Calculated properties

## HgMnPd (P4/nmm)
DFT (PBEsol) results
remark: not the ground state
frequency of the lowest Γ-point optical mode (negative values denote imaginary frequencies): 30.54 cm-1

## ReTiMo$_2$Te$_8$ (Pmm2)
DFT-LDA results
average DOS within approximately ±0.4 eV of the Fermi level: 0.591 states/eV per atom
highest spin magnetic moment among all atomic sites: 0.000 μ_B

## Nb$_4$Pt (R$\bar{3}$m)
DFT (PBEsol) results
average DOS within approximately ±0.2 eV of the Fermi level: 1.042 states/eV per atom
VRH shear modulus G: 69.86 GPa
Hill-averaged Young's modulus: 188.5 GPa
C$_{11}$: 296.8 GPa
C$_{12}$: 175.3 GPa
C$_{13}$: 149.3 GPa

## AlSbO$_4$ (P2/c)
AK13 results
mean high-frequency relative permittivity: 3.582
directionally averaged long-wavelength refractive index: 1.893

## Lu$_3$GaO$_6$ (Cmc2$_1$), at 12 GPa
r2SCAN meta-GGA results
remark: without LO-TO splitting
ω$_{max}$(Γ): 726 cm-1

## TaPt (P4/mmm)
DFT (PBEsol) results
frequency of the lowest Γ-point optical mode (negative values denote imaginary frequencies): 119.2 cm-1
basal-plane resistivity due to electron-phonon scattering at 300 K: 10.17 μΩ·cm
phonon resistivity ρ$_{ph}$ parallel to c at T = 300 K: 9.863 μΩ·cm
electron-phonon mass enhancement parameter λ: 0.342
electron MFP at 300 K: 9.463 nm

## InGa$_3$AlSb$_5$ (R3m), +2% biaxial strain in the (0001) plane, other dimensions held
HSE06 hybrid DFT results
calculated energy band gap: 0.27 eV

## AuAsSe (Cm)
HSE06+D3(BJ) results
average DOS within approximately ±0.2 eV of the Fermi level: 0.294 states/eV per atom

## MgSc$_2$In (Cmcm)
r²SCAN+rVV10+SOC results
calculated energy band gap: 0.00 eV

## ScGaAl2N4 (P-42m), +1.5% biaxial strain in the (001) plane, other dimensions held
HSE06+BSE results
n(589 nm) with excitonic effects: 2.444

## Na2Cu2ZrSe4 (C2/m), on the lattice of Na2Cu2ZrS4
HSE06 hybrid DFT results
remark: without LO-TO splitting
ω$_{max}$(Γ): 251 cm-1

## MgB$_2$C$_2$ (Pnnm), at 20 GPa
DSH results
calculated energy band gap: 1.72 eV

## Ba₃HfZrSnO₉ (P3m1)
TASK results
calculated energy band gap: 5.38 eV

## MgHfPd$_2$ (Fm$\bar{3}$m), +3% biaxial strain in the (111) plane, other dimensions held
DFT (PBEsol) results
remark: without LO-TO splitting
ω$_{max}$(Γ): 255 cm-1

## Al$_3$PAs$_2$ (Cmc2$_1$)
r2SCAN meta-GGA results
remark: doubtful
average electron effective mass: 0.31 m0

## CuNO$_3$ (R$\bar{3}$c)
DFT (PBEsol) results
K$_0$: 80 GPa

## SrMg$_2$In$_2$ (I4/mmm)
AM05 results
average DOS within approximately ±0.2 eV of the Fermi level: 0.445 states/eV per atom

## Sb2OSTe (C2/m)
r²SCAN+D3(BJ)-ATM results
hole effective mass (harmonic mean over directions): 0.353 m0

## Fr$_2$MnI$_2$Cl$_4$ (I4/mmm), +0.5% biaxial strain in the (001) plane
r²SCAN+rVV10 results
atomic volume: 33.2 Å3/atom

## K$_2$SrMgP$_2$ (P$\bar{4}$m2)
r2SCAN meta-GGA results
frequency of the lowest Γ-point optical mode (negative values denote imaginary frequencies): 64.17 cm-1

## CsSrInCl$_6$ (P312)
PET-MAD-S 1.6 (machine-learned potential) results
K$_0$: 14 GPa

## BaMg$_2$O$_3$ (Immm), at 2 GPa
r2SCAN meta-GGA results
unit-cell edge length a: 3.576 angstrom
lattice constant b: 4.144 angstrom
cell parameter along the c axis: 10.49 angstrom
D$_{calc}$: 4.996 g/cc
mean NN distance: 2.137 angstrom
shortest Mg–neighbor distance in the first coordination shell: 2.007 angstrom

## Hf$_3$SnO$_8$ (P$\bar{4}$3m)
DFT (PBEsol) results
static dielectric constant: 34.3
experiment: Hf3SnO8 (alloy, Pbcn): static permittivity = 13 (dielectric measurement)

## Y$_2$TaNbSi$_2$ (P$\bar{4}$m2)
DFT (PBEsol) results
atomic volume: 20.1 Å3/atom

## Cd2In3AlO8 (R-3m)
DFT (PBEsol) results
C$_{33}$: 222.5 GPa
C$_{44}$: 47.88 GPa
ν$_H$: 0.342
longitudinal wave velocity of the polycrystalline aggregate: 5.704 km/s
v$_t$ (polycrystal): 2.795 km/s
Debye temperature from elastic constants: 397.8 K

## Hg$_2$InAlI$_4$ (P1), +0.75% biaxial strain in the (001) plane
r2SCAN meta-GGA results
remark: without LO-TO splitting
ω$_{max}$(Γ): 335 cm-1

## TiNb$_2$RuN$_4$ (Pmm2)
DFT (PBEsol) results
ΔE$_f$: -0.95 eV/atom

## FeGa$_2$Si (P6$_3$/mmc), -1.2% biaxial strain in the (0001) plane
WC results
average DOS within approximately ±0.2 eV of the Fermi level: 0.417 states/eV per atom
total energy per atom referenced to zero strain: 4.426 meV atom⁻¹
mean biaxial stress (tension positive): -4.336 GPa

## TiNbVW (F-43m), at 4.5 GPa
HSE06 hybrid DFT results
remark: without LO-TO splitting
ω$_{max}$(Γ): 238 cm-1

## ordered AlP$_{0.4}$Sb$_{0.6}$ (I$\bar{4}$m2)
DFT (PBEsol) results
average electron effective mass: 0.19 m0

## LuFCl$_2$ (C2/c), at 12 GPa
r2SCAN meta-GGA results
unit-cell edge length a: 8.485 angstrom
lattice constant b: 5.289 angstrom
cell parameter along the c axis: 6.542 angstrom
D$_{calc}$: 6.465 g/cc
mean NN distance: 2.351 angstrom
shortest Cl–neighbor distance in the first coordination shell: 2.622 angstrom

## Na$_2$PtI$_6$ (R$\bar{3}$), -1.5% uniaxial strain along [11-20]
r²SCAN+D3(BJ) results
atomic volume: 34.7 Å3/atom